Li2SrO2 in P-3m1
functional: r²SCAN+rVV10
formation energy: -2.3 eV/atom

Hf5SbTe4 in Amm2
functional: rev-vdW-DF2
formation energy: -0.6 eV/atom

Na2Sm2Hg2Tl3 in P-3m1
functional: r2SCAN
formation energy: -0.3 eV/atom

Lu2Al in Pnma
functional: r²SCAN+rVV10
formation energy: -0.3 eV/atom

RbTaO2(OH)2 in Ama2
functional: r2SCAN
formation energy: -2.1 eV/atom

HgNiS2 in P21/c
functional: r²SCAN+rVV10
formation energy: -0.3 eV/atom

CaMo2Al4H in I4/mmm
functional: r2SCAN
formation energy: -0.3 eV/atom

Li3Al2Nb3O12 in R-3
functional: r2SCAN
formation energy: -2.8 eV/atom

CaTaN2 in R-3m
functional: r²SCAN+rVV10
formation energy: -1.5 eV/atom
experiment: formation enthalpy -643.7 kJ/mol (powder, high-temperature oxide melt drop solution calorimetry)

CuZrTaS5 in P21/m
functional: r²SCAN+rVV10
formation energy: -1.2 eV/atom

Pt2Be in I4/mmm
functional: PBEsol
formation energy: -0.6 eV/atom

CaGaAlAs2 in P63mc
functional: r²SCAN+rVV10
formation energy: -0.8 eV/atom